orthorhombic YbSb2O4Cl (Pnc2, No. 30)
functional: r2SCAN
average volume per atom: 16.2 A^3/atom

monoclinic SnMgCu2S4 (Pm, No. 6)
functional: r2SCAN
ΔHf: -0.67 eV/atom

Mn(BF4)F (C2/c)
functional: r2SCAN+U
ΔHf: -3.02 eV/atom

ThCr2Si2-type Pd2SrSb2
functional: r2SCAN
ΔHf: -0.82 eV/atom

tetragonal Y3SbO4 (P4/mmm, No. 123)
functional: PBE
theoretical bandgap: 0.00 eV

monoclinic Ag2La2O2Br5 (C2/m, No. 12)
functional: HSE06
theoretical minimum direct energy gap: 1.92 eV

rhombohedral Al2Cr4VC3 (R-3m, No. 166)
functional: r2SCAN
largest site-resolved magnetic moment: 1.57 μ_B
magnetic polarization J: 0.55 T
absolute spin polarisation at the Fermi level: 39 %
energy gain of the FM state over the most stable alternative spin configuration: 0.0 meV per magnetic atom

monoclinic LiIrS2O8 (C2/m, No. 12)
functional: r2SCAN
ΔHf: -1.38 eV/atom

tetragonal ZnMn2P2 (P42/nmc, No. 137), transition: Néel
functional: r2SCAN fit to orders, mean field
MFA antiferromagnetic transition temperature T_N by energy-mapping analysis: 1452 K

orthorhombic Si2Te (Cmcm, No. 63)
functional: rev-vdW-DF2
ΔHf: 0.03 eV/atom

tetragonal InCuCl4 (P-42c, No. 112)
functional: r2SCAN
ΔHf: -1.07 eV/atom

VRuAs (P4/nmm)
functional: r2SCAN
largest site-resolved magnetic moment: 1.64 μ_B
magnetic polarization J: 0.00 T
absolute spin polarisation at the Fermi level: 0.0 %
energy gain of the FM state over the most stable alternative spin configuration: -87.4 meV per magnetic atom

monoclinic FeNaK3Cl6 (C2/m, No. 12)
functional: r2SCAN+U+rVV10
average volume per atom: 40.0 A^3/atom
experiment: FeNaK3Cl6 (R-3c): volume 26.34 Å³/atom (293 K, diffraction)

cubic Cu4Mg3Sc (Im-3m, No. 229)
functional: r2SCAN
D_calc: 4.89 g/cm³
energy relative to competing phases: 108 meV/atom
cohesive energy: 3.16 eV/atom
D(EF): 0.52 per eV per atom

tetragonal CrNa2O4 (I-42d, No. 122)
functional: r2SCAN
net spin moment: 0.00 μB per atom

NaCl-type ScP
functional: r2SCAN
incompressibility: 103 GPa

RaBaGe (Pnma)
functional: HSE06
ΔHf: -0.46 eV/atom

monoclinic PtAgK2Cl6 (P21/c, No. 14)
functional: HSEsol
ΔHf: -1.20 eV/atom

monoclinic CuLiF4 (P21/c, No. 14)
functional: r2SCAN
ΔHf: -2.19 eV/atom

orthorhombic WScB4 (Cmmm, No. 65), non-spin-polarized
functional: r2SCAN
ΔHf: -0.66 eV/atom

CeMgOsSi (P4/nmm)
functional: r2SCAN
average volume per atom: 24.0 A^3/atom

tetragonal CrCoO4 (I-4, No. 82), transition: Néel
functional: r2SCAN linear response, Monte Carlo
Néel temperature from linear-response theory: 38 K
experiment: CrCoO4 (phase not stated): Néel temperature 14 K

monoclinic SrO2 (C2/c, No. 15)
functional: HSE06
net spin moment: 0.00 μB per atom

trigonal SrBa2Cl6 (P-3m1, No. 164)
functional: r2SCAN+rVV10
average volume per atom: 30.8 A^3/atom

orthorhombic Hg2O (C2221, No. 20)
functional: r2SCAN+rVV10
ΔHf: -0.26 eV/atom

orthorhombic NiTa3Se (Pmc21, No. 26)
functional: r2SCAN+rVV10
net spin moment: 0.00 μB per atom

orthorhombic Sn5La2 (Cmmm, No. 65)
functional: r2SCAN
average volume per atom: 28.5 A^3/atom
experiment: volume 27.70 Å³/atom (293 K, diffraction)

tetragonal Ga2MgTe4 (I-4, No. 82)
functional: HSEsol
net spin moment: 0.00 μB per atom

FeMo2O7 (P63/m)
functional: r2SCAN+U
net spin moment: 0.00 μB per atom

triclinic Mn3Mg2Si5P10 (P1, No. 1)
functional: r2SCAN
remark: the magnetic order is undecided
largest site-resolved magnetic moment: 3.99 μ_B
magnetic polarization J: 0.14 T
energy gain of the FM state over the most stable alternative spin configuration: -159 meV per magnetic atom

monoclinic TaAuCl7 (C2, No. 5)
functional: HSE06
theoretical minimum direct energy gap: 2.35 eV

trigonal Bi9Cu2Pr3Ca6 (P-3, No. 147)
functional: PBE
average volume per atom: 32.4 A^3/atom